DFT results

Crystal & Symmetry & System & Method & Remark & Result & lab value \\
\hline
monoclinic GaAlO$_3$ & - & neutral $\mathrm{Al_{Ga}}$ center, 30-atom supercell & GGA-PBEsol & - & calculated width of the largest electronic gap close to E$_F$ 3.388 eV; calculated HOMO-LUMO energy gap ΔE$_{HL}$ 3.388 eV & GaAlO3 (alloy, R-3c): band gap = 6.45 eV (film, XPS energy-loss onset) \\
Pb$_2$Sn$_4$S$_3$Se$_3$ & Pm, no. 6 & - & r²SCAN & - & calculated width of the largest electronic gap close to E$_F$ 1.098 eV; calculated HOMO-LUMO energy gap ΔE$_{HL}$ 1.098 eV & - \\
BiSbTe$_3$ & R3m, no. 160 & - & SevenNet-0+D3(BJ) (machine-learned potential) & - & volume 32.4 Å³ per atom & - \\
AlGa$_3$O$_6$ & Cm, no. 8 & - & WC & doubtful: it includes the strain energy of another functional's geometry & mixing energy relative to Al$_2$O$_3$ and Ga$_2$O$_3$ in the C2/m structure -6.132 meV atom⁻¹ & - \\
Ga$_4$Sc$_2$AlInO$_{12}$ & P1, no. 1 & - & r²SCAN & - & harmonic average of the effective mass of holes over crystal directions 5.035 m_e; mixing energy relative to Ga$_2$ScAlO$_6$ and Ga$_2$ScInO$_6$ in the P1 structure -22.38 meV atom⁻¹ & - \\
tetragonal Ba-122 & - & (101) slab, film 3.7 angstroms in thickness & GGA-PBE & doubtful & E$_{vac}$ − E$_F$ 4.24 eV & BaFe2As2 (122-type iron arsenide, I4/mmm): work function = 1.8 eV ((001) face, photoemission spectroscopy) \\
Mo$_4$S$_3$Se$_4$Te & Pm, no. 6 & neutral $\mathrm{Te_{Se}}$ center (site 1 of 4), 24-atom supercell & r2SCAN+D3(BJ)-ATM & - & calculated width of the largest electronic gap close to E$_F$ 0.699 eV; calculated HOMO-LUMO energy gap ΔE$_{HL}$ 0.699 eV & - \\
In$_2$NP & Pmn2$_1$, no. 31 & - & GGA-PBEsol & - & volume 19.8 Å³ per atom & - \\
Mg$_3$ZnSn$_2$Ge$_2$N$_8$ & P1, no. 1 & - & GGA-PBE & - & mean bond length at the Mg site for 4-fold coordination 2.116 Å & - \\
NbWS$_4$ & Cm, no. 8 & freestanding sheet, layer number N = 1 & MACE-MPA-0 (machine-learned potential) & doubtful: it includes the strain energy of another functional's geometry & E$_f$ -0.93 eV atom⁻¹ & - \\
BaTiO$_3$ (BTO) & Pm, no. 6 & neutral $\mathrm{V_{O}}$ center (next to 2 Ti), 30-atom host supercell, chemical potentials taken from the elemental phases & GGA-PBEsol & - & ΔE$_f$ 5.39 eV & - \\
Hf$_3$TiO$_8$ & I$\bar{4}$2m, no. 121 & neutral $\mathrm{V_{Hf}}$ center (8-fold site), 24-atom supercell & GGA-PBEsol & - & average outward breathing displacement of the defect's nearest neighbours 0.208 Å; largest atomic shift in the host crystal 0.446 Å & - \\